DFT results

A (001) film of ordered Sc0.5Al0.5N (~8 Å thick ({100} of the parent cubic lattice), outermost Sc replaced by In) was studied in HSE06 hybrid DFT, where its theoretical smallest direct gap equals 2.111 eV.
Mg3Hf2TiN6 [C2/m] was studied in HSE06 hybrid DFT, where its theoretical smallest direct gap equals 2.019 eV.
Experiment gives bulk LaTaN2O (alloy, Imma) a band gap of 2.0 eV (optical measurement). Within HSE06 hybrid DFT, a (010)-oriented LaTaN2O surface [Pbcm] (5.6-Å-thick slab) is found to have a theoretical smallest direct gap of 3.347 eV.
a (11-20)-oriented NaBeP surface [P-6m2] (20.1-Å-thick slab) was studied in HSE06 hybrid DFT, where its theoretical smallest direct gap equals 1.681 eV.